DFT results

Within DFT-PBE, Al7P2As5 in R3m is found to have a m_e* of 0.33 m_e.
trigonal Co2RhRu in P3m1, #156 was studied in DFT-PBE, where its electronic density of states near the Fermi level (within about 0.2 eV) equals 1.040 states/eV per atom, its ⟨v_F⟩ equals 3.664 10⁵ m/s, its spin polarisation near the Fermi level equals -10.55 % and its largest local spin magnetic moment μ_spin equals 1.770 μB.
orthorhombic Ni5Pd4Fe2Mn in Pmm2, #25 ((001) plane strained biaxially by +2%, remaining dimensions unchanged) was studied in DFT-PBE, where its magnetization M equals 1.21 μ_B/atom.
Within MACE-MPA-0+D3(BJ) (machine-learned potential), cubic AlInSb2 in F-43m, #216 is found to have a ΔH_f of -0.05 eV atom⁻¹.
Within SevenNet-l3i5 (machine-learned potential), In4AlN5 in R-3m (remark: without LO-TO splitting) is found to have an ω_max(Γ) of 642 cm⁻¹.
trigonal AlGaN2 in P3m1, #156 (biaxially strained by +1.5% in the (0001) plane) was studied in DFT-PBEsol, where its volume per atom equals 11.2 Å³/atom.
rhombohedral Al2Zr5C3 in R-3m, #166 was studied in DFT-r2SCAN, where its volume per atom equals 16.6 Å³/atom.
Within revPBE, rhombohedral ZrAl2CaO6 in R32, #155 (at 4.5 gigapascals) is found to have a calculated band-gap energy of 3.83 eV.
cubic perovskite BaNbO3 in Pm-3m was studied in CHGNet 0.3.0 (machine-learned potential), where its Hill-averaged shear modulus G_H equals 49.30 GPa, its Hill Young's modulus E_H equals 132.3 GPa, its C11 equals 231.2 GPa, its C12 equals 93.18 GPa, its C44 equals 39.27 GPa and its Voigt-Reuss-Hill Poisson ratio ν_VRH equals 0.342.
Within HSE06@PBE, rhombohedral LuRbSe2 in R-3m, #166 is found to have a calculated lowest direct bandgap of 3.426 eV.
Within DFT-PBEsol, tetragonal B5P2As2Sb in I-4m2, #119 (remark: without LO-TO splitting) is found to have an ω_max(Γ) of 746 cm⁻¹.
Within rev-vdW-DF2, trigonal Sn3Si3C4Ge2 in P3m1, #156 (uniaxial [1-100] strain of -3%) is found to have a length of lattice vector a of 3.290 Å, a unit cell dimension c of 20.67 Å, a density of 5.325 g/cc, an avg. NN distance r_NN of 2.110 Å, a shortest bond length from C to its first coordination sphere of 1.881 Å and a d_max from C to its first coordination shell of 2.174 Å.
gamma-Si3N4 in Fd-3m, #227 was studied in r2SCAN+D3(BJ), where its m_e* equals 0.38 m_e. In experiments on Si3N4 (amorphous), the electron mass is 0.5 m_e (film, approximate value).
rhombohedral ScLaB2Se6 in R-3, #148 was studied in SCAN, where its calculated band-gap energy equals 1.83 eV.
Within HSE06@PBE, rhombohedral AlGaO3 in R-3, #148 (biaxially strained by -0.75% in the (0001) plane) is found to have a calculated lowest direct bandgap of 5.736 eV. As measured, AlGaO3 (alloy, R-3c) has a band gap of 6.45 eV (film, XPS energy-loss onset).
Within DFT-r2SCAN, a sheet of BiSbSe3 (+2.4% biaxial strain in its plane) (remark: doubtful) is found to have an E_vac − E_CBM of 5.30 eV.